Calculated properties

crystal & space group & system & experiment & functional & remark & calculated electronic band gap [eV] \\
\hline
CZTS & No. 31 & - & - & r2SCAN+rVV10 & - & 0.40 \\
Lu$_{2}$GeTe$_{4}$ & No. 227 & - & - & HSE06 & - & 1.17 \\
strontium magnesium phosphide Sr$_{2}$MgP$_{2}$ & No. 72 & - & - & HSE06 & - & 1.97 \\
double perovskite AgCs$_{2}$AsCl$_{6}$ & No. 225 & - & - & HSE06 & - & 2.23 \\
Sr$_{8}$H$_{8}$I$_{5}$Br$_{3}$ & No. 99 & - & - & HSE06 & - & 4.21 \\
germanium diiodide & No. 166 & - & GeI2 (P-3m1): band gap 2.59 eV (optical measurement) & DD-r2SCANH with spin-orbit coupling & - & 2.77 \\
ordered In$_{0.5}$Ga$_{0.5}$Se$_{0.5}$S$_{0.5}$ & No. 164 & - & - & rev-vdW-DF2 & - & 0.61 \\
Ba2ZnTeO6 & Fm-3m & - & Ba2ZnTeO6 (12-layer polytype, R-3m): band gap 3.52 eV (powder, UV-visible absorption) & DD-r2SCANH with spin-orbit coupling & - & 3.64 \\
Sn$_{2}$SiS$_{4}$ & No. 4 & - & Sn2SiS4 (monoclinic, P21/c): band gap 2.0 eV & HSE06 with spin-orbit coupling & - & 2.23 \\
Sc$_{2}$LiH$_{3}$O$_{2}$ & No. 160 & - & - & r2SCAN & - & 1.37 \\
gallium tin tantalum oxide GaSn$_{2}$TaO$_{8}$ & No. 3 & - & - & HSE06 & - & 4.53 \\
lithium hafnium nitride Li$_{2}$HfN$_{2}$ & No. 164 & - & - & HSE06 & - & 2.90 \\
Na$_{3}$YB$_{2}$O$_{6}$ & No. 14 & - & - & GW (G₀W₀@r2SCAN) & - & 6.69 \\
InGaSe2 & Pmn21 & - & - & r2SCAN+rVV10 & - & 1.33 \\
intermetallic LiNbRhIn & No. 216 & start: r²SCAN & - & GW (G₀W₀@r2SCAN) & - & 0.80 \\
sodium rhodium lead hydride NaRhPbH$_{6}$ & No. 216 & - & - & DD-r2SCANH with spin-orbit coupling & - & 2.94 \\
Ti3NH4 & R-3m & - & - & r2SCAN & - & 0.00 \\
ordered CsMg$_{0.5}$Hg$_{0.5}$Br$_{3}$ & No. 225 & - & - & HSE06 & - & 1.79 \\
LiYNi2As2 & P-3m1 & - & - & r2SCAN & - & 0.00 \\
thallium lutetium selenide TlLuSe$_{2}$ & No. 166 & - & - & DD-r2SCANH with spin-orbit coupling & - & 1.66 \\
double perovskite NbAlCa$_{2}$O$_{6}$ & - & - & - & HSE06 & - & 5.10 \\
Cs2AgAuCl6 & I4/mmm & - & - & HSE06 & - & 1.80 \\
NdPaO4 & I41/amd & - & - & HSE06 & 4f levels left out & 4.40 \\
rubidium sodium titanium oxide RbNaTiO$_{3}$ & No. 63 & - & - & HSE06 & - & 5.32 \\
potassium tin vanadium oxide KSnVO$_{4}$ & No. 198 & - & - & r2SCAN+rVV10 & - & 3.07 \\
P$_{4}$O$_{7}$S & No. 8 & - & - & HSE06 & - & 5.17 \\
intermetallic Sr$_{4}$Pt$_{3}$ & No. 123 & - & - & r2SCAN & - & 0.00 \\
NbCsO$_{2}$F$_{2}$ & No. 38 & - & - & HSE06 & - & 4.00 \\
calcium platinum oxide Ca$_{2}$PtO$_{4}$ & No. 65 & - & - & r2SCAN & - & 1.69 \\
silver cadmium aluminum selenide AgCd$_{2}$AlSe$_{4}$ & No. 121 & - & - & HSE06 & - & 1.85 \\
potassium silver arsenide KAg$_{2}$As & No. 59 & - & - & HSE06 with spin-orbit coupling & - & 0.00 \\
BiNbO4 & I41/amd & - & BiNbO4 (phase not stated): band gap 2.6 eV & HSE06 & - & 3.88 \\